Calculated properties

According to vdW-DF-cx, Cd2In3GaO8 (R-3m) has a calculated E_gap of 1.07 eV.
At the B1WC level, Ag2ZrF6 (P-31m) shows a calculated E_gap of 4.13 eV.
At the HSE06 level, Sc2Nb2O7 (C2/m) (remark: doubtful) shows a calculated E_gap of 0.49 eV.
According to WC, rhombohedral BaTiO3 has a calculated E_gap of 2.25 eV. When BaTiO3 (P4mm) is measured, the band gap is 3.2 eV (undoped).
At the HSEsol level, GaAl2P2As (Imm2) shows a calculated E_gap of 2.04 eV.
According to HSE06, Hg5Se4Te (R3m) (-1.2% uniaxial strain along [0001]) has a calculated E_gap of 0.00 eV.
According to optB88-vdW, HfS2 (R-3m) (at 0.5 GPa) has a calculated E_gap of 0.75 eV. In experiments on HfS2 (1T layered, P-3m1) at ambient pressure, the band gap is 2.0 eV.
At the DSH level, La3YB4S12 (Pm) shows a calculated E_gap of 3.22 eV.
According to evGW0@r2SCAN, SrGe2Br6 (C2/m) has a calculated E_gap of 4.01 eV.
At the r2SCAN50 level, MgCdSe2 (I-42d) shows a calculated E_gap of 4.90 eV.
According to LDA, MgSnN2 (I-42d) has a calculated E_gap of 1.30 eV. Experiment gives MgSnN2 (alloy, Fm-3m) a band gap of 2.3 eV.
At the HSE06 level, B4N3P (Cm) shows a calculated E_gap of 1.73 eV.
At the rev-vdW-DF2 level, CaCl2 (P-3m1) (remark: doubtful: two programs disagree under rev-vdW-DF2) shows a calculated E_gap of 5.14 eV. Experiment gives CaCl2 (Pnnm) a band gap of 10.5 eV (single crystal, XPS and quantum yield).
At the HSE06 level, TiCuZnAl (F-43m) (on the lattice of TiPdZnAl) shows a calculated E_gap of 0.00 eV.
According to rMS-RPBEl, TiZrMoIr (F-43m) (on the lattice of TiTaMoIr) has a calculated E_gap of 0.00 eV.
According to HISS, RbAuH2I4 (I222) (on the lattice of RbAgH2I4) has a calculated E_gap of 3.59 eV.
At the HISS level, ZnScSe2 (P4/mmm) (on the lattice of MgScSe2) shows a calculated E_gap of 0.00 eV.
At the optB88-vdW level, hcp Hf (P63/mmc) (+0.5% biaxial strain in the (10-10) plane) shows a calculated E_gap of 0.00 eV. Experimentally, unstrained Hf (P63/mmc) has a band gap of 0 eV (a metal, no gap).
According to r2SCAN, Sc2InGaN4 (R3m) (+1.6% uniaxial strain along [0001]) has a calculated E_gap of 1.30 eV.
At the r2SCAN level, CsGaGeSeS3 (P1) shows a calculated E_gap of 1.97 eV.
According to MGGAC, 4H-ZnS (P6_3mc) (+1.6% uniaxial strain along [0001], other dimensions held) has a calculated E_gap of 3.25 eV. As measured, unstrained ZnS (4H, P63mc) has a band gap of 3.85 eV.
At the HSE06 level, Mg4RhAg (P4/mmm) (at 4.5 GPa) shows a calculated E_gap of 0.00 eV.
According to PBEsol, Sc2Ir (I4/mmm) has a calculated E_gap of 0.00 eV.
According to LDA, AgCu2AsSe4 (Pmn2_1) has a calculated E_gap of 0.00 eV.